Within r2SCAN, CaY2Pd [Pnma] is found to have a volume of 29.1 Å³ per atom.
Within r2SCAN, caesium lithium molybdate (CsLiMoO4) [F-43m] is found to have a volume of 21.3 Å³ per atom.
Within r2SCAN+rVV10, CaInN [P4/nmm] is found to have a volume of 18.0 Å³ per atom.
Pr2Pt [Pnma] was studied in r2SCAN, where its volume equals 28.1 Å³ per atom.
Zr2BI2 [R-3m] was studied in rev-vdW-DF2, where its volume equals 23.9 Å³ per atom.
BaCaPb [Pnma] was studied in r2SCAN, where its volume equals 38.9 Å³ per atom.
Within r2SCAN+rVV10, Li2PdCl6 [C2] is found to have a volume of 21.1 Å³ per atom.
La3Cu4Ge4 [Immm] was studied in PBEsol, where its volume equals 19.1 Å³ per atom.
YThNi4 [P4/nmm] was studied in r2SCAN, where its volume equals 17.0 Å³ per atom.
ThPb3 [Pm-3m] was studied in PBE, where its volume equals 29.8 Å³ per atom. In experiments on ThPb3 (Pm-3m), the volume is 28.68 Å³/atom (diffraction).
TaIrSn [F-43m] was studied in r2SCAN, where its volume equals 19.8 Å³ per atom.
hafnium nitride bromide (HfNBr) [P4/nmm] was studied in r2SCAN+D4, where its volume equals 24.4 Å³ per atom. Experiment gives HfNBr (Pmmn) a volume of 21.12 Å³/atom (diffraction).
BaInSiH [R3m] was studied in r2SCAN+rVV10, where its volume equals 23.8 Å³ per atom.
CdF2 [P-3m1] was studied in r2SCAN+rVV10, where its volume equals 13.9 Å³ per atom. Experimentally, CdF2 (Fm-3m) has a volume of 13.03 Å³/atom (diffraction).
Within r2SCAN+rVV10, vacancy-ordered double perovskite Rb2ZrI6 is found to have a volume of 42.2 Å³ per atom.
Within r2SCAN+rVV10, NbReO6 [P4] is found to have a volume of 13.7 Å³ per atom.
Within r2SCAN, Ca2MnIrSi2 [P-4m2] is found to have a volume of 19.8 Å³ per atom.
Hf2Nb2C3 [P4/mmm] was studied in r2SCAN, where its volume equals 13.4 Å³ per atom.
Na2SnTeO6 [P6322] was studied in r2SCAN+rVV10, where its volume equals 13.2 Å³ per atom. Measurements on Na2SnTeO6 (P21/c) find a volume of 11.35 Å³/atom (diffraction).
Cs3(HF2)2I [Amm2] was studied in r2SCAN+rVV10, where its volume equals 23.4 Å³ per atom.
Within PBE, BaHfSe3 [P63/mmc] is found to have a volume of 28.9 Å³ per atom.
Within PBE, LaTiNb8 [P4/nmm] is found to have a volume of 19.7 Å³ per atom.
Within optB86b-vdW, ZrTeSe [P3m1] is found to have a volume of 28.1 Å³ per atom.
Within r2SCAN+rVV10, PbBi2S4 [R-3m] is found to have a volume of 26.2 Å³ per atom. As measured, PbBi2S4 (Pnma) has a volume of 24.86 Å³/atom (diffraction).
Within r2SCAN+rVV10, matlockite-type BaBrF [P4/nmm] is found to have a volume of 24.9 Å³ per atom. In experiments on BaBrF (P4/nmm), the volume is 25.20 Å³/atom (diffraction).
Within r2SCAN, Nd2BeTiO6 [C2/m] is found to have a volume of 10.7 Å³ per atom.
Within r2SCAN, YNb2N4 [C2/m] is found to have a volume of 13.3 Å³ per atom.
Na4O(SO4) [I-4] was studied in r2SCAN, where its volume equals 14.5 Å³ per atom.
BaGaO(BO3) [C2/c] was studied in r2SCAN, where its volume equals 15.7 Å³ per atom.
Within r2SCAN+rVV10, α-calcium silicon nitride is found to have a volume of 11.9 Å³ per atom. Measurements on CaSiN2 (Pbca) find a volume of 12.11 Å³/atom (150 K, diffraction).
FrGaF4 [P-62m] was studied in r2SCAN, where its volume equals 17.7 Å³ per atom.
Pt7Si3 [Im-3m] was studied in r2SCAN, where its volume equals 15.2 Å³ per atom.